Calculated properties

According to HSE06@PBE, monoclinic In$_{2}$AlSb$_{3}$ (Cm, monoclinic) has a calculated band gap of 0.9 eV. At the LDA+SOC level, cubic Rn (Im$\bar{3}$m, cubic) (P = 1.5 GPa) shows a volume of 48 Å³/atom. As measured, unstrained Hf3N4 (I-43d) has a volume of 10.75 Å³/atom (diffraction). At the HSE level, cubic Hf$_{3}$N$_{4}$ (-1.5% biaxial strain parallel to (110)) shows a volume of 11 Å³/atom. At the SCAN level, tetragonal Sn$_{8}$GePb$_{7}$ (P$\bar{4}$, tetragonal) shows a density of states within about 0.4 eV of the Fermi level of 0.192 states/eV per atom. At the r²SCAN level, tetragonal CaFeAuSi$_{2}$ (I$\bar{4}$m2, tetragonal) (remark: not the ground state; doubtful) shows an energy of formation of -0.4 eV/atom. At the PET-OMAD-S (machine-learned potential) level, cubic CsH (Pm$\bar{3}$m, cubic) ((111)-plane biaxial strain: +3%, cell clamped out of plane) shows an energy relative to the unstrained cell of 4.169 meV/atom and a mean in-plane stress, positive in tension of 0.794 GPa. At the GGA-PBEsol level, Ta2Nb5 (I4/mmm) (+2% biaxial strain in the (001) plane, other dimensions held) shows a density of states within about 0.2 eV of the Fermi level of 1.490 states/eV per atom, an energy relative to the unstrained cell of 16.27 meV/atom and a mean in-plane stress, positive in tension of 7.808 GPa. According to v2-sregTM, Co4PtPd2Ni3 (P4mm) (at 10 GPa) has a calculated band gap of 0.0 eV.